Computed values

Task: estimate the DFT-PBEsol result for Pb2SnZr3O9 (P-3m1).
Answer: volume 14.3 Å³/atom

Task: estimate the DFT-PBE result for SrTiN2 (P4/nmm).
Answer: volume 14.7 Å³/atom

Q: What does DFT-r2SCAN give for KYSn2O6 (Amm2) (starting from the Amm2 structure)?
A: The volume is 13.3 Å³/atom.

Measurements on WO2 (P21/c) find a volume of 11.09 Å³/atom (diffraction).
Task: estimate the DFT-PBEsol result for rutile WO2 (P4_2/mnm).
Answer: volume 10.9 Å³/atom

Task: estimate the PW91 result for SrAl2PbO6 (P4/mmm) (under 16 GPa).
Answer: volume 10.2 Å³/atom

Q: What does PET-OMAD-S (machine-learned potential) give for HfSe2 (P2_1/c) (-2% biaxial strain parallel to (100))?
A: The volume is 21.6 Å³/atom.

Task: estimate the PET-OMat-S (machine-learned potential) result for Mn2CoAuP2 (Pmn21).
Answer: volume 13.4 Å³/atom

Q: What does DFT-r2SCAN give for IrNi3CuAl5 (P4mm)?
A: The volume is 12.3 Å³/atom.